Calculated properties

Calculations on SiSe2 (silicon(IV) selenide) [I-42d, #122] with r²SCAN+rVV10, averaged at 300 K yield a mean hole mass of 1.08 mₑ.
Calculations on LiBeB2N3 [Cmcm, #63] with r²SCAN+rVV10 yield a net magnetic moment of 0.00 μB/atom.
With r²SCAN+rVV10, we obtain for Al5AsO9 [Cmc21, #36] a net magnetic moment of 0.00 μB/atom.
Calculations on Ra2Pb(BO3)2 [C2/m, #12] with DD-r²SCANH with spin-orbit coupling yield a theoretical band gap of 4.81 eV.
With DFT-r2SCAN, we obtain for AlB2-type titanium diboride a phonon-limited resistivity at 300 K along the best direction in r2SCAN of 6.21 μΩ cm, a ratio of the highest to the lowest resistivity by direction in r2SCAN of 1.28, a phonon-limited resistivity at 77 K by Ziman's formula in r2SCAN of 0.18 μΩ cm, a rise of the phonon-limited resistivity with temperature at 300 K of 0.551 % per K, a Drude lifetime of the electrons at 300 K in r2SCAN of 51.6 fs and a plasma energy in r2SCAN of 3.76 eV.
With DFT-HSE06, we obtain for Tl3SbO3 [R3m, #160] a net magnetic moment of 0.00 μB/atom.
With G0W0 from r²SCAN, we obtain for ScAlCO [R-3m, #166] a theoretical excess of the least direct gap over the band gap by G0W0, before the exciton of 1.32 eV.
Calculations on Ga2GeTe [I-42d, #122] with DFT-HSE06 yield a theoretical band gap of 1.03 eV.
With DFT-r2SCAN, we obtain for PrAcO2Te [Cmcm, #63] a formation energy of -3.21 eV/atom.
Calculations on LaAg2Si2 [I4/mmm, #139] with DFT-r2SCAN yield a volume of 19.8 Å³/atom. In experiments on it, the volume is 19.63 Å³/atom (diffraction).
With r²SCAN+rVV10, we obtain for BiGeVO6 [P312, #149] a density of 6.73 g/cm³, an energy above competing phases of 88 meV/atom and a cohesive energy of 5.18 eV/atom.
With DFT-r2SCAN, we obtain for ZrNb2GeC2 [P63/mmc, #194] a net magnetic moment of 0.00 μB/atom.
Calculations on Li2Hf3ON4 [Immm, #71] with DFT-r2SCAN yield an electron mass in the lightest direction of 0.18 mₑ, an electron mass in the heaviest direction of 1.95 mₑ, a density-of-states mass of the electrons of 0.56 mₑ, an electrons' distance to the next band at their edge of 2.46 eV, an electrons' least distance to the next band, among the states near their edge of 2.33 eV and a distance from the electrons' edge to the other spin's of 0.00 eV.
Calculations on AlCl3 (aluminum trichloride) [P63/mmc, #194] with DFT-HSE06 yield a theoretical least direct gap of 5.50 eV.
With DFT-r2SCAN, we obtain for Pd9In2Sn [P4/mmm, #123] a mean ε2 of the transitions between bands from 800 to 2500 nm of 29.7, a mean absorption of a small sphere in water from 700 to 1350 nm of 3.7 μm² per μm³ and a mean absorption of a small sphere in water from 400 to 700 nm of 15.2 μm² per μm³.
Calculations on Zn2AlSbSe2 [Pmn21, #31] with r²SCAN+rVV10 yield a formation energy of -0.61 eV/atom.
With DFT-PBE, we obtain for PdPb2 [Pa-3] a formation energy of -0.11 eV/atom.
Calculations on La3Mg2Be2Si4 [Pmmm, #47] with DFT-r2SCAN yield a density of 4.29 g/cm³, an energy above competing phases of 11 meV/atom, a cohesive energy of 4.35 eV/atom and a states at Fermi level of 0.45 per eV per atom.
With r²SCAN, averaged at 300 K, we obtain for RbAgTe [P213] a mean hole mass of 1.33 mₑ.
Calculations on SmMgCuAs2 [P3m1] (temperature: 300) with Boltzmann equation in r²SCAN yield a mean lattice thermal conductivity at 300 K by the Boltzmann equation in r2SCAN of 1.75 W/(m K), a lattice thermal conductivity in r2SCAN at 300 K in the worst direction of 0.83 W/(m K), a ratio of the lattice thermal conductivity in r2SCAN at 300 K in the best direction to that in the worst of 2.7, a mean width of the phonons, as a share of their frequency, in r2SCAN at 300 K of 5.5 % and a share of the lattice thermal conductivity that is tunnelling between modes at 300 K by the Boltzmann equation in r2SCAN of 6 %.
With r²SCAN+rVV10, we obtain for K3AgBr4 [R3m, #160] a formation energy of -1.55 eV/atom.
With DFT-r2SCAN, we obtain for SrPbBi [P63/mmc, #194] a formation energy of -0.50 eV/atom.
With DFT-r2SCAN, we obtain for Th2(CN2)N2 [Cmce, #64] a volume of 14.7 Å³/atom.
With DFT-r2SCAN, we obtain for Ac2Pd5Ag [I4/mmm] a phonon-limited resistivity at 300 K of 5.4 μΩ cm.